Ti$_{5}$MoCo$_{4}$ [No. 123] by vdW-DF-cx => density of states within about 0.2 eV of the Fermi level 1.042 states/eV per atom
BaZnSi$_{3}$ [No. 107] by HSE06 => density of states within about 0.2 eV of the Fermi level 0.274 states/eV per atom
BeCdSi$_{2}$As$_{4}$ [No. 82] by PET-OMAD-S (machine-learned potential) => elastic constant C44 51.84 GPa, Poisson's ratio (Hill average) 0.265, longitudinal speed of sound in a polycrystal 5.145 km/s, transverse speed of sound in a polycrystal 2.910 km/s, elastic Debye temperature 348.3 K
NaLaOsH$_{6}$ [No. 216] by PBEsol+D3(BJ) => energy of formation -0.5 eV/atom
In2S3 [Imm2], +2% uniaxial strain along [100] by PBEsol+D3(BJ) => volume 24 Å³/atom; vs expt.: unstrained In2S3 (R-3c): volume = 21.83 Å³/atom (diffraction)
SrRu$_{2}$Ga$_{3}$ [No. 191] by PBEsol+DMFT => largest lasting moment of a d shell in the paramagnet 0.188 μB, largest instantaneous moment of a d shell 1.453 μB, mass enhancement of the quasiparticles 1.243
Ti$_{2}$Co$_{3}$Al [No. 65] by r²SCAN (remark: without LO-TO splitting) => top optical phonon 348 cm-1
AgInZrTe$_{3}$ [No. 11] by PBEsol => volume 28 Å³/atom
Ag$_{4}$IClBr$_{2}$ [No. 82] by r²SCAN => hole mass (harmonic mean over directions) 0.657 m_e, shear modulus (Hill average) 2.69 GPa, Young's modulus (Hill average) 7.85 GPa, elastic constant C11 34.17 GPa, elastic constant C12 31.65 GPa
La$_{3}$YO$_{6}$ [No. 156] by HSE06 => theoretical smallest direct gap 5.470 eV
SnHfO3 [R3m], -1.5% biaxial strain in the (0001) plane by r²SCAN => energy relative to the unstrained cell 6.190 meV/atom, mean in-plane stress, positive in tension -4.639 GPa
Ta$_{2}$Se$_{3}$ [No. 11] by r²SCAN => volume 20 Å³/atom
Nb$_{4}$CuSn [No. 97] by HISS => bulk modulus 189 GPa
Ti$_{2}$Cr [No. 63], under biaxial strain of -1% in the (001) plane by SevenNet-l3i5 (machine-learned potential) (remark: without LO-TO splitting) => top optical phonon 260 cm-1
Na3As-type trilithium phosphide by PET-OMat-S (machine-learned potential) => volume 15 Å³/atom; vs expt.: volume = 14.63 Å³/atom (167 K, diffraction)
VW [Fd-3m], +1.5% biaxial strain in the (111) plane by r²SCAN => lowest optical phonon at the zone centre (negative if imaginary) 186.8 cm⁻¹
ε1-tricopper germanide [No. 59] by MACE-MPA-0 (machine-learned potential) (remark: without LO-TO splitting) => top optical phonon 211 cm-1
TiNbB$_{4}$ [No. 51], m/n superlattice, m = 2, n = 2 by r²SCAN => density 5.728 g/cm³, mean distance to the nearest neighbour 1.971 Å, lattice constant a 3.070 Å, lattice constant b 3.272 Å, lattice constant c 10.62 Å, mean distance from Ti to its 12 nearest neighbours 2.400 Å
SrNiRuSi$_{2}$ [No. 22] by LDA => density of states within about 0.4 eV of the Fermi level 0.452 states/eV per atom
Rh$_{4}$As$_{4}$SeS$_{3}$ [No. 8] by PBEsol0 (remark: doubtful: it includes the strain energy of another functional's geometry) => energy of mixing from RhAsS and RhAsSe in the Pmn21 structure 8.144 meV/atom
ScY$_{2}$AlO$_{6}$ [No. 12] by MACE-MPA-0 (machine-learned potential) => lowest optical phonon at the zone centre (negative if imaginary) -36.06 cm⁻¹
Zr$_{2}$PdN [No. 194] by PET-MAD-S 1.6 (machine-learned potential) => lowest optical phonon at the zone centre (negative if imaginary) 43.57 cm⁻¹
TiNbZn$_{2}$ [No. 123], +2% strain along the [100] axis, no transverse cell relaxation by PBEsol (remark: without LO-TO splitting) => top optical phonon 285 cm-1
InBPSb [R3m], -1% uniaxial strain along [0001] by r²SCAN => lattice constant a 3.937 Å, lattice constant c 19.48 Å, density 5.304 g/cm³, mean distance to the nearest neighbour 2.193 Å, shortest distance from Sb to its first shell of neighbours 2.389 Å, longest distance from Sb to its first shell of neighbours 2.389 Å
AcAg$_{2}$BSeS$_{3}$ [No. 1] by HSE06 (remark: doubtful) => theoretical band gap 1.4 eV
MgGa$_{2}$Zn$_{2}$ [No. 139] by mBEEF => density of states within about 0.2 eV of the Fermi level 0.261 states/eV per atom
delta-AuSn [P63/mmc] by MACE-MPA-0 (machine-learned potential) => lowest optical phonon at the zone centre (negative if imaginary) 46.10 cm⁻¹
Cs$_{2}$AgRhF$_{6}$ [No. 225] by BLYP => mean electronic relative permittivity 3.354, long-wavelength refractive index (mean over directions) 1.831, birefringence (extraordinary less ordinary index) 0.000, lowest optical phonon at the zone centre (negative if imaginary) 69.40 cm⁻¹
YScAlN3 [P3m1], +0.8% uniaxial strain along [1-100] by HSE06 => theoretical smallest direct gap 2.642 eV
LN-type zinc tin trioxide, +3% biaxial strain in (11$\bar{2}$0), no Poisson relaxation by r²SCAN => lowest optical phonon at the zone centre (negative if imaginary) 82.43 cm⁻¹, mean electronic relative permittivity 4.574, long-wavelength refractive index (mean over directions) 2.139
Na$_{2}$LiAlI$_{4}$ [No. 139] by HISS+SOC => elastic constant C13 8.78 GPa, elastic constant C33 38.28 GPa, elastic constant C44 7.08 GPa, Poisson's ratio (Hill average) 0.276, longitudinal speed of sound in a polycrystal 2.836 km/s, transverse speed of sound in a polycrystal 1.578 km/s
In$_{2}$Ga$_{2}$N$_{3}$As [No. 6] by PET-OMAD-S (machine-learned potential) => volume 16 Å³/atom